Computed values

AgSnGaF₆ in No. 149, -3% biaxial strain in the (11-20) plane by DFT-r2SCAN => unit-cell edge length a 5.654 Å, length of lattice vector c 4.692 Å, ρ 5.044 g/cm^3, mean NN distance 1.989 Å, shortest center-to-vertex distance in the Ga coordination polyhedron 1.863 Å, maximum distance from Ga to its first-shell neighbors 1.952 Å
YRuIr in Imma, -1.5% biaxial strain in the (001) plane by DFT-r2SCAN => unit-cell edge length a 5.084 Å, b 5.322 Å, length of lattice vector c 7.789 Å, ρ 12.05 g/cm^3, mean NN distance 2.743 Å, shortest center-to-vertex distance in the Ir coordination polyhedron 2.661 Å
BaSrCd2O2S2 in P3m1 by DFT-r2SCAN => unit-cell edge length a 4.124 Å, length of lattice vector c 12.36 Å, ρ 4.981 g/cm^3, mean NN distance 2.331 Å
Ba₂YO₃F in No. 129 by DFT-r2SCAN => unit-cell edge length a 4.367 Å, length of lattice vector c 13.66 Å, ρ 5.489 g/cm^3, mean NN distance 2.350 Å
HfOI₂ in No. 8 by r2SCAN+D3(BJ) => unit-cell edge length a 6.423 Å, b 3.708 Å, length of lattice vector c 8.333 Å, ρ 7.763 g/cm^3, mean NN distance 2.620 Å, mean separation ⟨d⟩ between hafnium and its 3 closest neighbors 2.141 Å
C15 NaPt₂ by DFT-r2SCAN => unit-cell edge length a 7.508 Å, ρ 12.97 g/cm^3, mean NN distance 2.807 Å [experiment: a = 7.482 Å (diffraction)]
AcRhH₆ in No. 166 by DFT-r2SCAN => unit-cell edge length a 4.805 Å, length of lattice vector c 12.14 Å, ρ 6.896 g/cm^3, mean NN distance 1.769 Å
InGaAsP in P-4m2, -1.5% uniaxial strain along [001] by DFT-HSE06 => unit-cell edge length a 4.105 Å, length of lattice vector c 11.46 Å, ρ 4.998 g/cm^3, mean NN distance 2.475 Å, shortest center-to-vertex distance in the P coordination polyhedron 2.414 Å, maximum distance from P to its first-shell neighbors 2.541 Å
ordered K₀.₅Rb₁.₅PtH₂ in No. 115 by DFT-r2SCAN => unit-cell edge length a 5.703 Å, length of lattice vector c 8.012 Å, ρ 4.396 g/cm^3, mean NN distance 2.143 Å, shortest center-to-vertex distance in the H coordination polyhedron 1.657 Å, maximum distance from H to its first-shell neighbors 1.657 Å
zinc-blende AlP in F-43m, +1.2% uniaxial strain along [111] by DFT-r2SCAN => unit-cell edge length a 5.492 Å, ρ 2.324 g/cm^3, mean NN distance 2.375 Å, shortest center-to-vertex distance in the Al coordination polyhedron 2.375 Å, maximum distance from Al to its first-shell neighbors 2.388 Å, mean transverse strain ε_trans -0.236 % [experiment: unstrained AlP (sphalerite, F-43m): a = 5.451 Å (298 K); unstrained AlP (zincblende, F-43m): density = 2.401 g/cm³]
SrPb₂Bi in No. 123 by DFT-PBEsol => unit-cell edge length a 4.894 Å, length of lattice vector c 5.107 Å, ρ 9.655 g/cm^3, mean NN distance 3.460 Å, shortest center-to-vertex distance in the Sr coordination polyhedron 3.460 Å, maximum distance from Sr to its first-shell neighbors 3.536 Å
WNi₃ in No. 223 by DFT-r2SCAN => unit-cell edge length a 4.549 Å, ρ 12.70 g/cm^3, mean NN distance 2.342 Å
AlB₃P₂As₂ in No. 156, -2% biaxial strain in the (0001) plane by DFT-r2SCAN => unit-cell edge length a 3.337 Å, length of lattice vector c 11.73 Å, ρ 3.980 g/cm^3, mean NN distance 2.048 Å, shortest center-to-vertex distance in the B coordination polyhedron 1.976 Å, maximum distance from B to its first-shell neighbors 2.076 Å
ordered Mg₀.₂₅Cd₀.₇₅Se₀.₅Te₀.₅ in No. 38 by DFT-HSE06 => unit-cell edge length a 4.478 Å, b 8.941 Å, length of lattice vector c 12.60 Å, ρ 5.102 g/cm^3, mean NN distance 2.688 Å, mean separation ⟨d⟩ between selenium and its 4 closest neighbors 2.671 Å
ordered Ba₃Mg₀.₅Zn₀.₅O₄ in No. 155 by DFT-HSE06 => unit-cell edge length a 7.933 Å, length of lattice vector c 16.46 Å, ρ 5.784 g/cm^3, mean NN distance 2.315 Å
SrOBr in C2/m, at 1.5 GPa by r2SCAN+D3(BJ) => unit-cell edge length a 6.214 Å, b 5.158 Å, length of lattice vector c 8.226 Å, ρ 4.625 g/cm^3, mean NN distance 2.308 Å, shortest center-to-vertex distance in the Br coordination polyhedron 2.965 Å
Zr₆PtPd in No. 200 by DFT-r2SCAN => unit-cell edge length a 5.458 Å, ρ 8.670 g/cm^3, mean NN distance 2.786 Å
Zr₆WPt in No. 139, -2.4% uniaxial strain along [110] by DFT-r2SCAN => unit-cell edge length a 4.663 Å, length of lattice vector c 15.15 Å, ρ 9.339 g/cm^3, mean NN distance 2.920 Å, shortest center-to-vertex distance in the Zr coordination polyhedron 2.869 Å, maximum distance from Zr to its first-shell neighbors 3.905 Å
VP2 in C2/m, +0.8% uniaxial strain along [001] by DFT-r2SCAN => unit-cell edge length a 8.417 Å, b 3.107 Å, length of lattice vector c 7.215 Å, ρ 4.563 g/cm^3, mean NN distance 2.371 Å, shortest center-to-vertex distance in the V coordination polyhedron 2.421 Å [experiment: VP2 (C2/m): a = 8.463, b = 3.105, c = 7.169 Å (Rietveld refinement of powder XRD, on the paper's own axes); unstrained VP2 (C2/m): density = 4.557 g/cm³ (X-ray)]
CsBrF₂ in No. 166, -1.5% biaxial strain in the (0001) plane by DFT-r2SCAN => unit-cell edge length a 5.614 Å, length of lattice vector c 10.19 Å, ρ 4.493 g/cm^3, mean NN distance 2.258 Å, shortest center-to-vertex distance in the Br coordination polyhedron 1.969 Å, maximum distance from Br to its first-shell neighbors 1.969 Å
BiSeBr in No. 11 by HSE06+D3 => unit-cell edge length a 6.451 Å, b 4.150 Å, length of lattice vector c 7.343 Å, ρ 6.214 g/cm^3, mean NN distance 2.875 Å, angle between the a and c axes of the conventional cell 90.86 ° [experiment: BiSeBr (Pnma): density = 6.94 g/cm³ (298 K, X-ray)]
chalcopyrite ZnSiP2 in I-42d by DFT-r2SCAN => unit-cell edge length a 5.373 Å, length of lattice vector c 10.46 Å, ρ 3.420 g/cm^3, mean NN distance 2.280 Å, shortest center-to-vertex distance in the Si coordination polyhedron 2.253 Å, maximum distance from Si to its first-shell neighbors 2.253 Å [experiment: a = 5.4, c = 10.44 Å, density = 3.391 g/cm³ (chalcopyrite, X-ray)]
La₂RhSe in No. 166 by DFT-r2SCAN => unit-cell edge length a 4.182 Å, length of lattice vector c 22.01 Å, ρ 6.869 g/cm^3, mean NN distance 2.981 Å
InGa₅AlSb₇ in No. 160 by DFT-r2SCAN => unit-cell edge length a 4.383 Å, length of lattice vector c 75.25 Å, ρ 5.343 g/cm^3, mean NN distance 2.667 Å
NbMoS₃Se in No. 156, +1.5% uniaxial strain along [11-20] by r2SCAN+D3(BJ) => unit-cell edge length a 3.286 Å, length of lattice vector c 12.34 Å, ρ 5.186 g/cm^3, mean NN distance 2.453 Å, shortest center-to-vertex distance in the Se coordination polyhedron 2.524 Å, maximum distance from Se to its first-shell neighbors 2.539 Å
BaAl₂Se₂Te₂ in No. 66, +2% uniaxial strain along [100] by DFT-r2SCAN => unit-cell edge length a 6.650 Å, b 11.82 Å, length of lattice vector c 11.88 Å, ρ 4.299 g/cm^3, mean NN distance 2.632 Å, shortest center-to-vertex distance in the Ba coordination polyhedron 3.532 Å
orthorhombic ZnSiN₂ in No. 33, +0.5% biaxial strain in the (001) plane by DFT-r2SCAN => unit-cell edge length a 5.261 Å, b 6.285 Å, length of lattice vector c 5.010 Å, ρ 4.871 g/cm^3, mean NN distance 1.817 Å, shortest center-to-vertex distance in the Zn coordination polyhedron 2.036 Å [experiment: ZnSiN2 (Pna21): a = 5.246, b = 6.28, c = 5.022 Å (powder XRD, on the paper's own axes)]
ordered WTiSi₁.₅Ge₀.₅ in No. 6 by DFT-r2SCAN => unit-cell edge length a 5.171 Å, b 2.981 Å, length of lattice vector c 7.821 Å, ρ 8.544 g/cm^3, mean NN distance 2.567 Å, angle between the a and c axes of the conventional cell 90.01 °
LaZnIn₂ in No. 12 by DFT-r2SCAN => unit-cell edge length a 6.541 Å, b 6.556 Å, length of lattice vector c 4.716 Å, ρ 7.125 g/cm^3, mean NN distance 3.271 Å, mean separation ⟨d⟩ between lanthanum and its 12 closest neighbors 3.295 Å
BeZn₃S₂Se₂ in No. 35, -1% biaxial strain in the (001) plane by DFT-r2SCAN => unit-cell edge length a 7.539 Å, b 7.583 Å, length of lattice vector c 5.456 Å, ρ 4.549 g/cm^3, mean NN distance 2.247 Å, shortest center-to-vertex distance in the Be coordination polyhedron 2.149 Å
Hf2AgCu in P4mm by DFT-r2SCAN => unit-cell edge length a 3.337 Å, length of lattice vector c 6.472 Å, ρ 12.18 g/cm^3, mean NN distance 2.790 Å
BaCu2Al in C2/m by DFT-r2SCAN => unit-cell edge length a 7.495 Å, b 4.329 Å, length of lattice vector c 6.180 Å, ρ 5.279 g/cm^3, mean NN distance 2.663 Å, mean separation ⟨d⟩ between barium and its 14 closest neighbors 3.588 Å